Compound; Space group; Case; Functional; Remark; Maximum zone-center phonon frequency (no LO-TO splitting) [cm⁻¹]; experiment
Li2BaSe2; I4/mmm; -; DFT (PBEsol); without LO-TO splitting; 390; -
Mg2SnHg3Se3Te3; Cm; -; DFT (PBEsol); without LO-TO splitting; 273; -
fluorite-type BaBr2; Fm-3m; -; DFT (PBEsol); without LO-TO splitting; 104; -
PtAu5; Cmmm; -; hybrid DFT (HSE06); without LO-TO splitting; 152; -
Ga3P2As; P3m1; -; DFT (PBEsol); without LO-TO splitting; 366; -
BaMgAg2Si; I-4m2; -; hybrid DFT (HSE06); without LO-TO splitting; 217; -
zincblende BN; -; -; DFT (PBEsol); without LO-TO splitting; 1051; highest zone-centre phonon 1056 cm⁻¹ (zinc blende (cubic), Raman scattering)
Hf2SiO; P63/mmc; -; DFT (PBEsol); without LO-TO splitting; 463; -
In2GaAlAs4; P-4m2; on the lattice of In2GaAlSb4; BEEF-vdW; without LO-TO splitting; 270; -
ordered GaAs0.5Sb0.5; P3m1; -; PET-OMAD-S (machine-learned potential); without LO-TO splitting; 238; -
YRhC2; Amm2; -; DFT (PBEsol); without LO-TO splitting; 1404; -
MgRhZn; Amm2; -; PET-OMAD-S (machine-learned potential); without LO-TO splitting; 327; -